First-principles data

VTe$_{2}$, 2D slab, bilayer, one layer rotated by 180°, Te directly above V by DFT-LDA => work function 5.28 eV
cubic perovskite LaScO3 (Pm-3m) by DFT (PBE) => hole mass (harmonic mean over directions) 0.739 m_e
alpha-FeSO$_{4}$ by MACE-MPA-0 (machine-learned potential) => volume 12.3 Å³/atom; vs measured: FeSO4 (Pnma): volume 11.81 Å³/atom (293 K, diffraction)
SnS$_{2}$, 2D slab, parallel-stacked bilayer, S on top of Sn by HSEsol => theoretical smallest direct gap 2.329 eV
Al$_{2}$SeS, 2D slab, parallel-stacked bilayer, Se on top of Al by HSE06 hybrid DFT (remark: doubtful) => electron affinity 3.88 eV
Ag2GaAlSe4 (I-4) by DFT (PBEsol) => energy of formation -0.49 eV/atom
LaBiTe2F2 (P3m1), 1 + 1 superlattice by r2SCAN meta-GGA => hole mass (harmonic mean over directions) 0.993 m_e
orthorhombic Al$_{3}$PSb$_{2}$ (Imm2) by r2SCAN meta-GGA => energy of formation -0.38 eV/atom